Simulation summary

compound	space group	method	remark	calculated band gap [eV]	observed
TiGe2O6	C2/c	DD-r2SCANH with spin-orbit coupling	-	6.4	-
Ag2TiTe3	C2/m	HSE06	-	0.7	-
Ca3 N2	R-3c, #167	HSE06	-	1.7	Ca3 N2 (α, anti-bixbyite, Ia-3): band gap 1.55 eV
B3 Ca4 Nd1 O10	Cm, #8	HSE06	4f levels left out	6.2	-
CuHg2GaS4	I-42m	HSE06	-	1.1	-
CaMn2P2	P-3m1	HSE06	-	1.5	-
tetragonal Al2S3	-	HSE06	-	2.6	Al2S3 (P61): band gap 4.1 eV
Na5 O6 Re1	C2/m, #12	HSE06	-	3.7	-
B1 In4 N3 Ti8	P-3m1, #164	r2SCAN	-	0.0	-
As1 Ge1 P1 Zn1	I2_12_12_1, #24	HSEsol	-	1.6	-
As2 S1 Te2	R-3m, #166	HSE06+D3	-	0.8	-
zircon ScVO4	-	GW (G0W0 from r2SCAN)	-	4.7	optical gap 3.49 eV (77 K, lowest band of the luminescence excitation spectrum)